DFT results

At the PET-MAD-S 1.6 (machine-learned potential) level, Hf3Si3N8 (space group P-6) shows a cell volume per atom of 13.4 Å^3/atom. At the PBE level, Cr3Au3C (space group Fd-3m) shows a formation energy per atom of 0.77 eV/atom. At the vdW-DF-C09 level, CdSnO2 (cadmium tin oxide) (space group P4mm) (external pressure of 1 GPa) (remark: doubtful: it relaxed to a cell whose proportions differ from the given one's by over 8%) shows an effective mass of electrons of 0.37 m_0. According to PBE+D3(BJ), TiNbS3Se (space group P3m1) has a cell volume per atom of 19.1 Å^3/atom. According to PBE0, Ca3P2 (tricalcium diphosphide) (space group P-3m1) (+2% uniaxial strain parallel to [11-20]) has a theoretical band gap of 2.02 eV. According to LDA, rutile niobium(IV) oxide has an electronic DOS in a window of about ±0.2 eV centered on the Fermi energy of 0.498 states/eV per atom. According to PBE, PtCoNi2Si8 (platinum cobalt nickel silicide) (space group Cm) has a ⟨d_NN⟩ (Pt site, 8-fold coordination) of 2.486 Å. In experiments on InP (P63mc), the band gap is 1.42 eV (nanostructure, 300 K, photoluminescence). According to WC, wurtzite InP (space group P63mc) has a theoretical band gap of 0.52 eV. At the PBE level, B1 yttrium mononitride (+1.6% uniaxial strain parallel to [110]) shows a lowest ω_opt(Γ) (< 0 if imaginary) of 140.4 cm⁻¹. At the rev-vdW-DF2 level, YGaAl4N6 (yttrium gallium aluminum nitride) (space group Cm) (+1% (001) biaxial strain, out-of-plane dimension fixed) (remark: doubtful) shows a direction-averaged hole mass m_h (harmonic mean) of 2.121 m_0. As measured, FeO (Fm-3m) has an ordered moment of 4.03 μB (for Fe, for the composition Fe₀.₉₉O, at 8 K, by neutron diffraction, on a powder). At the PBEsol level, B8 FeO (space group P63/mmc) (+3% uniaxial strain along [11-20]) shows an electronic DOS in a window of about ±0.2 eV centered on the Fermi energy of 0.816 states/eV per atom, a ⟨v_F⟩ of 1.902 10⁵ m/s and a maximum site-projected spin moment of 3.353 μB. At the PBE level, CuP2 (copper diphosphide) (space group P21/c) (+1% (010) biaxial strain, out-of-plane dimension fixed) shows an average nearest-neighbour interatomic distance of 2.239 Å, a minimum first-shell distance around Cu of 2.278 Å and a maximum first-shell Cu–neighbour separation r_max of 2.503 Å. According to CHGNet 0.3.0 (machine-learned potential), HfZr2VO8 (hafnium zirconium vanadium oxide) (space group Amm2) has a cell volume per atom of 11.3 Å^3/atom. As measured, AlSb (F-43m) has a band gap of 1.62 eV (zincblende). According to HSE06@PBE, AlSb (space group F-43m) has a theoretical band gap of 1.79 eV. At the PBE level, AuBe5-type HfNi5 shows an electronic DOS in a window of about ±0.2 eV centered on the Fermi energy of 1.052 states/eV per atom. According to r²SCAN, MgSnN2 (magnesium tin nitride) (space group R3m) has a cell volume per atom of 14.1 Å^3/atom.